Computed values

We ran DFT (LDA) on a neutral missing O atom (site 1 of 3) in tantalum pentoxide (Pbam, #55) (28-atom simulation cell) and found that its calculated largest energy gap near the Fermi level is 2.628 eV and its calculated HOMO-LUMO gap is 0.111 eV. As measured, Ta2O5 (phase not stated) has a band gap of 4.0 eV (n-type).
We ran DFT-r2SCAN on a Si dopant on an As site (next to 3 Ga and 1 In) in ordered In0.75Ga0.25P0.5As0.5 (R3m, #160) (1-in-8 replacement) and found that its calculated largest energy gap near the Fermi level is 0.630 eV and its calculated HOMO-LUMO gap is 0.000 eV.
We ran PBE0 on a neutral Ti-on-Hf antisite in HfTiS4 (P-3m1) (24-atom cell) and found that its calculated largest energy gap near the Fermi level is 1.501 eV and its calculated HOMO-LUMO gap is 1.501 eV.
We ran rSCAN on an Au dopant on a Cd site (site 1 of 5) in Cd5ZnSSe5 (Cm, #8) (20% Au doping) and found that its calculated largest energy gap near the Fermi level is 0.292 eV and its calculated HOMO-LUMO gap is 0.000 eV.
We ran DFT-PBEsol on a S dopant on a F site in lead fluoride (R-3m, #166) (biaxial ε∥ = -3% on (111), doping level 1/16) and found that its calculated largest energy gap near the Fermi level is 3.001 eV and its calculated HOMO-LUMO gap is 0.000 eV. When undoped PbF2 (CaF2 type, Fm-3m) is measured, the band gap is 5.0 eV (approximate).
We ran DFT-PBE on La2Si3O9 (P6_3/m, #176) and found that its calculated largest energy gap near the Fermi level is 4.513 eV and its calculated HOMO-LUMO gap is 4.513 eV.
We ran DFT-r2SCAN on an Al dopant on a Si site in ordered Ge0.5Si0.5O2 (Cmmm, #65) (biaxial ε∥ = -1.5% on (001) ≡ {001}_tet, doping level 1/8) and found that its calculated largest energy gap near the Fermi level is 4.271 eV and its calculated HOMO-LUMO gap is 0.000 eV.
When a F dopant on an O site (site 2 of 2) in CdZnSiO4 (I2_12_12_1, #24) (1-in-16 replacement) is calculated with DFT-PBEsol, the calculated largest energy gap near the Fermi level is 1.869 eV and the calculated HOMO-LUMO gap is 0.000 eV.
We ran SCAN on 2H-WSe2 (P63/mmc) (under +0.8% of biaxial strain in the (0001) plane) and found that its calculated largest energy gap near the Fermi level is 1.023 eV and its calculated HOMO-LUMO gap is 1.023 eV. As measured, unstrained WSe2 (P63/mmc) has a band gap of 1.2 eV (indirect).
We ran PBE+D3(BJ) on neutral H in an interstitial position in magnesium orthotellurate (R-3, #148) (40-atom simulation cell) and found that its calculated largest energy gap near the Fermi level is 2.510 eV and its calculated HOMO-LUMO gap is 0.000 eV.
When Si substituting for Ga in wurtzite GaP (P63mc) (under -0.75% of biaxial strain in the (0001) plane, 1 in 18) is calculated with r2SCAN+D4, the calculated largest energy gap near the Fermi level is 1.537 eV and the calculated HOMO-LUMO gap is 0.000 eV. As measured, GaP (P63mc) has a band gap of 2.19 eV (nanostructure, film, 10 K, photoluminescence excitation).
We ran r2SCAN+D3(BJ) on gallium selenide (P-6m2, #187) (biaxially strained by -0.75% in the (0001) plane) and found that its calculated largest energy gap near the Fermi level is 1.456 eV and its calculated HOMO-LUMO gap is 1.456 eV. Measurements on unstrained GaSe (epsilon (2H) layered polytype, P-6m2) find a band gap of 1.95 eV (optical absorption).
We ran DFT-HSE06 on ordered AlP0.5Sb0.5 (P3m1, #156) and found that its calculated largest energy gap near the Fermi level is 1.111 eV and its calculated HOMO-LUMO gap is 1.111 eV.
We ran DFT-PBEsol on a neutral Si-on-Ge antisite in GeSi3 (R3m) (28-atom cell) and found that its calculated largest energy gap near the Fermi level is 0.532 eV and its calculated HOMO-LUMO gap is 0.532 eV.
When LaH2F (P6/mmm, #191) is calculated with HSE03, the calculated largest energy gap near the Fermi level is 3.108 eV and the calculated HOMO-LUMO gap is 3.108 eV.
When Na2MgC2O6 (R-3, #148) is calculated with r2SCANh, the calculated largest energy gap near the Fermi level is 6.241 eV and the calculated HOMO-LUMO gap is 6.241 eV.
When O substituting for N (site 1 of 2) in β-Si3N4 (P63/m) (1 in 16) is calculated with PBEsol+D3(BJ), the calculated largest energy gap near the Fermi level is 4.092 eV and the calculated HOMO-LUMO gap is 0.000 eV. Measurements on undoped Si3N4 (amorphous) find a band gap of 5.0 eV (stoichiometric).
We ran DFT-PBEsol on Al substituting for Zn in CuZn2GaS4 (I-42m) (1 in 8) and found that its calculated largest energy gap near the Fermi level is 1.210 eV and its calculated HOMO-LUMO gap is 0.000 eV.
When a neutral Ca-on-Mg antisite in CaMg2As2 (P-3m1) (30-atom cell) is calculated with PBE0@PBE, the calculated largest energy gap near the Fermi level is 2.678 eV and the calculated HOMO-LUMO gap is 2.678 eV.
We ran HSEsol on GaAl7N6P2 (P1) and found that its calculated largest energy gap near the Fermi level is 1.197 eV and its calculated HOMO-LUMO gap is 1.197 eV.
We ran DFT-PBEsol on an In dopant on a Zn site in ordered Mg0.75Zn0.25S (P-6m2, #187) (1-in-4 replacement) (remark: doubtful: the moment doesn't fit the electron count, so bands are partly filled on this k-mesh) and found that its calculated largest energy gap near the Fermi level is 1.072 eV and its calculated HOMO-LUMO gap is 0.000 eV.
When 2H-MoS2 (P63/mmc) (under +1% of biaxial strain in the (0001) plane) is calculated with DFT-HSE06, the calculated largest energy gap near the Fermi level is 1.251 eV and the calculated HOMO-LUMO gap is 1.251 eV.
When a neutral missing O atom (site 5 of 6) in ordered Hf0.75Zr0.25O2 (Amm2, #38) (24-atom simulation cell) is calculated with DFT-r2SCAN, the calculated largest energy gap near the Fermi level is 2.988 eV and the calculated HOMO-LUMO gap is 1.611 eV.
We ran HSE06@PBE on Ta substituting for Nb in K2NbBiO6 (Fm-3m) (1 in 4) (remark: doubtful) and found that its calculated largest energy gap near the Fermi level is 1.736 eV.